Computed values

| formula | symmetry | case | theory | remark | result | observed |
|---|---|---|---|---|---|---|
| VZr$_{2}$HfN$_{4}$ | C2/m | - | DFT (r2SCAN) | - | mean bond length between the V site and its 6 nearest neighbours 2.228 Å | - |
| BST50 | I4mm | - | DFT (r2SCAN) | - | electron effective mass m* 0.64 m_e | - |
| GeSi$_{5}$ | C2/m | uniaxial ε_[010] = -4.5%, ε$_{⊥}$ = 0 | DFT (LDA) | doubtful | E$_{strained}$ − E$_{unstrained}$ 25.26 meV atom⁻¹ | - |
| TiHf$_{3}$O$_{8}$ | Immm | under biaxial strain of +1.5% in the (001) plane | DFT-PBEsol | - | atomic volume 12 Å^3/atom | - |
| Ni3ISn2N | R3m | - | MACE-MPA-0 (machine-learned potential) | without LO-TO splitting | top zone-centre optical mode 478 1/cm | - |
| Cd2AsCl | P3m1 | - | PW91 | without LO-TO splitting | top zone-centre optical mode 204 1/cm | - |
| β-Sn3N4 | P63/m | - | DFT-PBEsol | - | compression modulus 114 GPa | Sn3N4 (Fd-3m): bulk modulus 158 GPa (powder, high-pressure X-ray diffraction in argon) |
| PbGe7 | Pmm2 | +1.5% shear strain between [100] and [010] | DFT-PBEsol | - | theoretical VBM–CBM gap 0.0 eV | - |